CoPt3 in Pm-3m; PBE0; elastic constant C33 282 GPa; elastic constant C44 127 GPa; elastic constant C66 127 GPa [observed: C44 = 102 GPa (L12 ordered (Cu3Au type), single crystal, 300 K, inelastic neutron scattering)]
orthorhombic OsB2 in Pmmn; BEEF-vdW; isotropic shear modulus 173 GPa; isotropic Young's modulus 437 GPa; isotropic Poisson's ratio 0.263; elastic constant C11 534 GPa; elastic constant C12 174 GPa; elastic constant C13 121 GPa [observed: Young's modulus = 410 GPa (polycrystal, nanoindentation)]
Ni3(BO3)2 kotoite; RPBE; volume 10 Å³ per atom [observed: volume = 9.07 Å³/atom (diffraction)]
cubic BaZrO3 in Pm-3m; HSE06+D3; highest phonon at Γ with LO-TO splitting 724 cm⁻¹